Calculated properties

| Compound | Space group | Case | Functional | Volume [Å^3/atom] | experiment |
|---|---|---|---|---|---|
| Ni3Sn4 | C2/m | +1% biaxial strain in the (001) plane | SevenNet-0 (machine-learned potential) | 18.4 | unstrained Ni3Sn4 (C2/m): volume = 17.86 Å³/atom (diffraction) |
| Si2GeSn | Pmm2 | +3% biaxial strain in the (001) plane | PBEsol | 24.7 | - |
| KLaRu2O6 | I-42m | -0.75% isotropic strain within the (001) plane | MACE-MPA-0 (machine-learned potential) | 12.4 | - |
| Mg14SnSb | Amm2 | -2.4% isotropic strain within the (001) plane | PBEsol | 22.0 | - |
| face-centered cubic palladium | - | - | WC | 14.5 | volume = 14.75 Å³/atom (diffraction) |
| TiNbCuRuAl4 | P-4m2 | +3% strain applied along the [100] axis | PET-OMAD-S (machine-learned potential) | 14.8 | - |
| CoPt3GeSi3 | Pm | P = 4 GPa | MACE-MPA-0 (machine-learned potential) | 14.4 | - |
| MnGaB3O7 | Cmme | - | PBE+U | 8.8 | - |